{"formula": "Hf2NbSe2Te4", "sg": "P3m1", "case": "+1.5% uniaxial strain along [11-20], other dimensions held", "xc": "TM", "density of states within about 0.2 eV of the Fermi level [states/eV per atom]": 0.405}
{"formula": "SnPb3S3Se", "sg": "Pmmm", "xc": "PET-OMAD-S (machine-learned potential)", "lowest optical phonon at the zone centre (negative if imaginary) [cm⁻¹]": -52.53}
{"formula": "Ti4FeNi", "sg": "P4/mmm", "xc": "PBEsol", "volume [Å³/atom]": 14}
{"formula": "CGe12Si3", "sg": "P3m1", "xc": "HISS", "density of states within about 0.4 eV of the Fermi level [states/eV per atom]": 0.027}
{"formula": "Ba4CdTe5", "sg": "I4/mmm", "xc": "HSE06", "formation energy [eV/atom]": -1.6}
{"formula": "Cd2HgS3", "sg": "P-4m2", "xc": "HSE06", "theoretical smallest direct gap [eV]": 1.474}
{"formula": "CoPt3", "sg": "C2/m", "xc": "HSE06", "net magnetic moment [μB/atom]": 0.9, "experiment": "Co0.25Pt0.75 (Pm-3m): saturation moment per atom 0.61 μB"}
{"formula": "LiAl2", "sg": "Fm-3m", "xc": "GW (G₀W₀@PBE)", "theoretical band gap [eV]": 0.0}